| Crystal | Space group | Case | Theory | Remark | Result | observed |
|---|---|---|---|---|---|---|
| ScAlO3 | R32, no. 155 | - | GGA-PBEsol | - | incompressibility 211 GPa | ScAlO3 (Pnma): bulk modulus 218 GPa (isothermal equation of state from diffraction to 5.2 GPa) |
| RuB2 | Pmmn | (100) surface, 8.6 Å film | BLYP | - | vacuum work function 4.71 eV | - |
| InGaN2 | I-42d, no. 122 | gallium-site lead, 1 in 8 | PBEsol+D3(BJ) | doubtful: it includes the strain energy of another functional's geometry | ΔE_sub 3.11 eV | - |
| polar orthorhombic ZrO2 | - | (100) facet, 5.3 Å film | vdW-DF-cx | - | ionization energy 7.15 eV | - |
| CuSn4 | Ccce, no. 68 | - | GGA-PBE | doubtful | DOS near E_F (about ±0.2 eV) 0.432 states/eV per atom | - |
| In4As3Sb | Cm, no. 8 | neutral interstitial hydrogen atom, 32-atom cell, from the pure elements | LDA | doubtful: it includes the strain energy of another functional's geometry | E_form 0.80 eV | - |
| SnSi2O6 | C2, no. 5 | - | GGA-PBEsol | - | lattice parameter a 9.200 Å; length of lattice vector b 4.865 Å; unit-cell edge length c 5.680 Å | - |
| InGaS2 | - | atomically thin sheet | PW91 | doubtful | CBM depth below vacuum 4.18 eV | - |
| Ta2W2CN3 | Cmm2, no. 35 | - | WC | - | DOS near E_F (about ±0.4 eV) 0.237 states/eV per atom | - |
| NbWCr2N2 | P4/nmm, no. 129 | (100) facet, 6.0 Å film | GGA-PBE | doubtful | mean nearest-neighbor separation 1.951 Å; slab thickness between the outermost nuclei 5.017 Å; minimum nearest-neighbour distance 1.835 Å | - |
| β-Ge3N4 | P6_3/m, no. 176 | neutral nitrogen-site vacancy (site 2 of 2), 28-atom cell | LDA | doubtful | total magnetization of the cell 0.404 μ_B; largest atomic spin magnetic moment 0.047 μ_B | - |
| BiSbTe2Se | R3m, no. 160 | atomically thin sheet, 1 layer | LDA+SOC | doubtful | CBM depth below vacuum 5.39 eV | - |